Computed values

At the DFT (r2SCAN) level, Mo (uniaxial strain ε = +1.5% along [001]) shows a phonon-limited in-plane resistivity ρab at 300 K of 5.595 μΩ-cm, a 300 K lattice-scattering resistivity along c of 5.657 μΩ-cm, an electron-phonon coupling strength λ of 0.427 and an electron mean free path at 300 K of 12.88 nm. Experimentally, unstrained Mo (Im-3m) has a resistivity of 5.2 μΩ cm (bulk), a resistivity of 5.2 μΩ cm (293 K) and an electron–phonon coupling constant of 0.41 (by McMillan's formula, inverted McMillan formula from Tc and the Debye temperature). At the DFT (r2SCAN) level, hexagonal SrAu2Al3 (P6/mmm, #191) shows a phonon-limited in-plane resistivity ρab at 300 K of 14.76 μΩ-cm, a 300 K lattice-scattering resistivity along c of 9.246 μΩ-cm, an electron-phonon coupling strength λ of 0.447 and an electron mean free path at 300 K of 12.26 nm. According to DFT (r2SCAN), tetragonal CaAlNbIr2 (I-4m2, #119) has a phonon-limited in-plane resistivity ρab at 300 K of 54.84 μΩ-cm, a 300 K lattice-scattering resistivity along c of 45.60 μΩ-cm, an electron-phonon coupling strength λ of 0.532 and an electron mean free path at 300 K of 3.240 nm. At the DFT (r2SCAN) level, Hf2AlB6 (P6/mmm) shows a phonon-limited in-plane resistivity ρab at 300 K of 8.244 μΩ-cm, a 300 K lattice-scattering resistivity along c of 9.382 μΩ-cm, an electron-phonon coupling strength λ of 0.302 and an electron mean free path at 300 K of 18.05 nm. According to DFT (r2SCAN), ScZrP2 (I41/amd) has a phonon-limited in-plane resistivity ρab at 300 K of 19.48 μΩ-cm, a 300 K lattice-scattering resistivity along c of 32.39 μΩ-cm, an electron-phonon coupling strength λ of 0.416 and an electron mean free path at 300 K of 6.823 nm. According to DFT (r2SCAN), hexagonal PdCu5 (P-62m, #189) (in the PdZn5 lattice) has a phonon-limited in-plane resistivity ρab at 300 K of 4.806 μΩ-cm, a 300 K lattice-scattering resistivity along c of 5.729 μΩ-cm, an electron-phonon coupling strength λ of 0.229 and an electron mean free path at 300 K of 17.99 nm. According to DFT (r2SCAN), trigonal Ta4NbMoC3 (P3m1, #156) has a phonon-limited in-plane resistivity ρab at 300 K of 19.99 μΩ-cm, a 300 K lattice-scattering resistivity along c of 14.38 μΩ-cm, an electron-phonon coupling strength λ of 0.227 and an electron mean free path at 300 K of 13.08 nm. According to DFT (r2SCAN), trigonal NbTiN (P31m, #157) (in the NbVN lattice) (remark: doubtful) has a phonon-limited in-plane resistivity ρab at 300 K of 56.33 μΩ-cm, a 300 K lattice-scattering resistivity along c of 46.78 μΩ-cm, an electron-phonon coupling strength λ of 0.253 and an electron mean free path at 300 K of 6.430 nm. At the DFT (r2SCAN) level, tetragonal Mg2ZrCu (I4/mmm, #139) shows a phonon-limited in-plane resistivity ρab at 300 K of 34.52 μΩ-cm, a 300 K lattice-scattering resistivity along c of 41.50 μΩ-cm, an electron-phonon coupling strength λ of 0.361 and an electron mean free path at 300 K of 7.158 nm. At the DFT (r2SCAN) level, hexagonal ScTa2Zn6 (P6/mmm, #191) (remark: doubtful) shows a phonon-limited in-plane resistivity ρab at 300 K of 70.16 μΩ-cm, a 300 K lattice-scattering resistivity along c of 46.48 μΩ-cm, an electron-phonon coupling strength λ of 0.634 and an electron mean free path at 300 K of 3.084 nm. At the DFT (r2SCAN) level, tetragonal BaTa2P2 (I4/mmm, #139) shows a phonon-limited in-plane resistivity ρab at 300 K of 18.09 μΩ-cm, a 300 K lattice-scattering resistivity along c of 73.71 μΩ-cm, an electron-phonon coupling strength λ of 0.406 and an electron mean free path at 300 K of 8.208 nm. According to DFT (r2SCAN), Nb3TiC2Ge2 (P3m1) has a phonon-limited in-plane resistivity ρab at 300 K of 31.79 μΩ-cm, a 300 K lattice-scattering resistivity along c of 55.24 μΩ-cm, an electron-phonon coupling strength λ of 0.800 and an electron mean free path at 300 K of 4.117 nm. At the DFT (r2SCAN) level, rhombohedral YPd2Al (R-3m, #166) shows a phonon-limited in-plane resistivity ρab at 300 K of 9.953 μΩ-cm, a 300 K lattice-scattering resistivity along c of 25.54 μΩ-cm, an electron-phonon coupling strength λ of 0.408 and an electron mean free path at 300 K of 8.298 nm. At the DFT (r2SCAN) level, WTiSi4 (P4/nmm) shows a phonon-limited in-plane resistivity ρab at 300 K of 25.91 μΩ-cm, a 300 K lattice-scattering resistivity along c of 76.89 μΩ-cm, an electron-phonon coupling strength λ of 0.714 and an electron mean free path at 300 K of 10.60 nm. At the DFT (PBEsol) level, cubic WN (Pm-3m, #221) (under biaxial strain of -1% in the (001) plane) shows a phonon-limited in-plane resistivity ρab at 300 K of 15.02 μΩ-cm, a 300 K lattice-scattering resistivity along c of 15.39 μΩ-cm, an electron-phonon coupling strength λ of 0.478 and an electron mean free path at 300 K of 7.595 nm. At the DFT (r2SCAN) level, tetragonal AgSc4Zr (P4/mmm, #123) (in the MgSc4Zr lattice) shows a phonon-limited in-plane resistivity ρab at 300 K of 80.68 μΩ-cm, a 300 K lattice-scattering resistivity along c of 177.3 μΩ-cm, an electron-phonon coupling strength λ of 0.696 and an electron mean free path at 300 K of 1.937 nm. At the DFT (PBEsol) level, rhombohedral Mo3C2 (R-3c, #167) (remark: doubtful) shows a phonon-limited in-plane resistivity ρab at 300 K of 66.27 μΩ-cm, a 300 K lattice-scattering resistivity along c of 68.05 μΩ-cm, an electron-phonon coupling strength λ of 1.391 and an electron mean free path at 300 K of 1.427 nm. Measurements on Mo3C2 (phase not stated) find a resistivity of 49 μΩ cm (298 K). At the DFT (PBEsol) level, tetragonal CaAl2Cu4 (I4/mmm, #139) (in the CaMg2Cu4 lattice) shows a phonon-limited in-plane resistivity ρab at 300 K of 14.23 μΩ-cm, a 300 K lattice-scattering resistivity along c of 22.25 μΩ-cm, an electron-phonon coupling strength λ of 0.415 and an electron mean free path at 300 K of 8.722 nm. According to DFT (r2SCAN), Ta3Cu2 (I4/mmm) has a phonon-limited in-plane resistivity ρab at 300 K of 18.34 μΩ-cm, a 300 K lattice-scattering resistivity along c of 56.56 μΩ-cm, an electron-phonon coupling strength λ of 0.428 and an electron mean free path at 300 K of 5.516 nm. According to DFT (PBEsol), hexagonal Y2ZrAl6 (P6/mmm, #191) (in the Sc2ZrAl6 lattice) has a phonon-limited in-plane resistivity ρab at 300 K of 30.09 μΩ-cm, a 300 K lattice-scattering resistivity along c of 6.533 μΩ-cm, an electron-phonon coupling strength λ of 0.218 and an electron mean free path at 300 K of 12.53 nm. At the DFT (r2SCAN) level, tetragonal Ta4WRu3 (I4/mmm, #139) shows a phonon-limited in-plane resistivity ρab at 300 K of 52.23 μΩ-cm, a 300 K lattice-scattering resistivity along c of 100.6 μΩ-cm, an electron-phonon coupling strength λ of 0.998 and an electron mean free path at 300 K of 2.796 nm. At the DFT (r2SCAN) level, tetragonal V3Ta5 (P4/mmm, #123) shows a phonon-limited in-plane resistivity ρab at 300 K of 24.00 μΩ-cm, a 300 K lattice-scattering resistivity along c of 40.95 μΩ-cm, an electron-phonon coupling strength λ of 1.235 and an electron mean free path at 300 K of 1.876 nm. At the DFT (PBEsol) level, tetragonal BaPtSn3 (I4mm, #107) (in the BaPtGe3 lattice) shows a phonon-limited in-plane resistivity ρab at 300 K of 14.28 μΩ-cm, a 300 K lattice-scattering resistivity along c of 19.69 μΩ-cm, an electron-phonon coupling strength λ of 0.314 and an electron mean free path at 300 K of 12.19 nm. According to DFT (r2SCAN), Ti3BC3 (P4/mmm) has a phonon-limited in-plane resistivity ρab at 300 K of 25.08 μΩ-cm, a 300 K lattice-scattering resistivity along c of 57.76 μΩ-cm, an electron-phonon coupling strength λ of 0.564 and an electron mean free path at 300 K of 6.939 nm.